{"formula": "TiTaMoRu3", "sg": "P3m1, #156", "xc": "DFT-r2SCAN", "average volume per atom [Å3/atom]": 15}
{"formula": "hcp Li", "sg": "P63/mmc", "xc": "DFT-r2SCAN", "average volume per atom [Å3/atom]": 20, "experiment": "volume 21.34 Å³/atom (78 K, diffraction)"}
{"formula": "Co3NiV2Si6", "sg": "Fmm2, #42", "xc": "AM05", "average volume per atom [Å3/atom]": 13}
{"formula": "BaSrAs2", "sg": "P-6m2", "xc": "SevenNet-0 (machine-learned potential)", "average volume per atom [Å3/atom]": 34}